Within rSCAN, TiCuAl6 (space group P4/mmm) is found to have a near-Fermi-level density of states (DOS, window half-width ≈ 0.2 eV) of 0.512 states/eV per atom. AlInGa2As3Sb (space group Amm2) was studied in PET-OMat-S+D3(BJ) (machine-learned potential), where its E_form equals -0.18 eV per atom. Within r2SCAN, Rb2YScSe4 (space group P2/m) (+2.4% uniaxial strain along [001], other dimensions held) is found to have an average nearest-neighbor distance of 2.963 angstrom, a shortest Sc–neighbor distance in the first coordination shell of 2.785 angstrom and a longest center-to-vertex distance in the Sc coordination polyhedron of 2.789 angstrom. Within PBEsol, BaPdAlGa (space group R3m) is found to have a volume per atom of 24.6 Å^3/atom. Within AM05, Sr2CaLaIr (space group P4/mmm) is found to have an E_form of -0.14 eV per atom. Be2Zn3S3Se2 (space group R3m) was studied in PET-OMat-S (machine-learned potential), where its elastic constant C44 equals 33.70 GPa, its ν (Hill average) equals 0.270, its longitudinal sound velocity v_l (polycrystalline) equals 5.455 km/s, its polycrystalline shear wave velocity equals 3.064 km/s and its θ_D from the mean sound velocity equals 379.6 K. Al4N3Sb (space group Pm) was studied in PBEsol (remark: without LO-TO splitting), where its maximum zone-center phonon frequency (no LO-TO splitting) equals 786 1/cm. LaAuZnSb2 (space group P3m1) was studied in r2SCAN, where its lowest ω_opt(Γ) (< 0 if imaginary) equals 54.56 1/cm. Within rVV10, SeO2 (space group P42/mbc) (+0.75% shear strain between [110] and [001]) (remark: without LO-TO splitting) is found to have a maximum zone-center phonon frequency (no LO-TO splitting) of 867 1/cm. InSnSb2 (space group Cmmm) was studied in PET-MAD-S 1.6 (machine-learned potential), where its E_form equals 0.04 eV per atom. YSc2Al3N6 (space group P3m1) was studied in LAK, where its calculated minimum direct band gap equals 1.728 eV. ZrTi2Ru (space group P4mm) was studied in optPBE-vdW, where its E_form equals -0.31 eV per atom. Within PBEsol+D3, Ba3GeS3O2 (space group Cmm2) is found to have an E_form of -2.09 eV per atom. Cs5K3S2Se2 (space group Cm) was studied in r2SCAN (remark: without LO-TO splitting), where its maximum zone-center phonon frequency (no LO-TO splitting) equals 174 1/cm. Ba3SrCd2S6 (space group Cm) was studied in r2SCAN+D4+SOC, where its volume per atom equals 27.7 Å^3/atom. Within PET-OMAD-S (machine-learned potential), BaGa3In (space group I4mm) is found to have a G_H of 13.82 GPa, a modulus of elasticity (Hill average) of 37.66 GPa, an elastic constant C11 of 59.86 GPa, an elastic constant C12 of 38.14 GPa, an elastic constant C13 of 36.23 GPa and an elastic constant C33 of 71.78 GPa. Within BLYP, LaCoCu2 (space group R3m) is found to have a near-Fermi-level density of states (DOS, window half-width ≈ 0.2 eV) of 0.927 states/eV per atom and a mean magnitude of the group velocity on the Fermi surface of 2.690 10⁵ m/s. La6InPb3 (space group Pmm2) was studied in PBEsol, where its lowest ω_opt(Γ) (< 0 if imaginary) equals 19.02 1/cm. Mn2CoAl (space group P4mm) was studied in r2SCAN, where its E_form equals -0.19 eV per atom. As measured, LuVO4 (I41/amd) has a band gap of 3.79 eV (normal-incidence reflectance maximum). Within HSE06, scheelite-type LuVO4 (space group I41/a) is found to have a calculated electronic band gap of 4.33 eV. BaY2Se3 (space group P-3m1) (in the unit cell of BaLa2Se3) was studied in r2SCAN (remark: without LO-TO splitting), where its maximum zone-center phonon frequency (no LO-TO splitting) equals 160 1/cm. Within HSE06, SrMgCdAs2O8 (space group R3) (remark: doubtful: it includes the strain energy of another functional's geometry) is found to have an energy of mixing ΔE_mix (reference states: SrMg2As2O8 and SrCd2As2O8, both in space group R-3) of 21.74 meV atom⁻¹. TaNb3Mo4 (space group Pmmm) (uniaxial strain ε = +1.6% along [010]) was studied in HSE06, where its volume per atom equals 16.5 Å^3/atom. Within PBEsol, Sr3Lu4O9 (space group R3) is found to have an E_form of -3.31 eV per atom. CsAgC2 (space group P42/mmc) was studied in HSE06, where its calculated electronic band gap equals 3.46 eV. SrCaI4 (space group P2/m) (-2% (100) biaxial strain) was studied in HISS+SOC, where its calculated minimum direct band gap equals 4.783 eV. Within r2SCAN, Pb3SO4I2 (space group Amm2) (remark: without LO-TO splitting) is found to have a maximum zone-center phonon frequency (no LO-TO splitting) of 656 1/cm. Within HSE06, MnIrCoGe (space group F-43m) (at 3 gigapascals) is found to have a net spin moment of 1.28 μB/atom. WZrTa2Ge2 (space group I4mm) (in the unit cell of HfZrTa2Ge2) was studied in HSE12s, where its calculated electronic band gap equals 0.00 eV. YAu2AgGa2 (space group P-3m1) was studied in r2SCAN, where its c-axis resistivity–mean free path product equals 11.86 10⁻¹⁶ Ω m². Within r2SCAN, LaPtSb (space group P63mc) is found to have an E_form of -1.34 eV per atom. Within SevenNet-l3i5 (machine-learned potential), Ca3W2N6 (space group I4/mmm) is found to have a lowest ω_opt(Γ) (< 0 if imaginary) of -72.04 1/cm.